DFT results

Within r2SCAN+rVV10, RuInGa2 [P42/mnm] is found to have a cell volume per atom of 19 A^3/atom.
ReAlGe (rhenium aluminum germanide) [Cmcm] was studied in DFT-r2SCAN, where its cell volume per atom equals 14 A^3/atom.
Mg13Cu15Be5 intermetallic [Cm] was studied in DFT-r2SCAN, where its cell volume per atom equals 14 A^3/atom.
Experimentally, AgNiO2 (R-3m) has a volume of 11.45 Å³/atom (diffraction). silver nickelate [C2/m] was studied in DFT-r2SCAN, where its cell volume per atom equals 12 A^3/atom.
In the lab, Na3OCl (Pm-3m) shows a volume of 18.18 Å³/atom (diffraction). Na3OCl [Pm-3m] was studied in DFT-r2SCAN, where its cell volume per atom equals 18 A^3/atom.
Cu5O6 [P-1] was studied in r2SCAN+U+rVV10, where its cell volume per atom equals 10 A^3/atom.
Within DFT-r2SCAN, GeSi3O8 [Cc] is found to have a cell volume per atom of 12 A^3/atom.
Within DFT-PBEsol, NiCu26Ge3 (nickel copper germanide) [Pm] is found to have a cell volume per atom of 12 A^3/atom.
Within DFT-r2SCAN, Nb8Fe9Al7 [R-3m] is found to have a cell volume per atom of 14 A^3/atom.
Within r2SCANh, Cu12Bi12EuSr11S36 [Pm] is found to have a cell volume per atom of 22 A^3/atom.
Within DFT-r2SCAN, Y5Pt7Se2 [I4/mmm] is found to have a cell volume per atom of 20 A^3/atom.
GdAlTiO5 (gadolinium aluminum titanium oxide) [Pbam] was studied in r2SCAN+U, where its cell volume per atom equals 11 A^3/atom.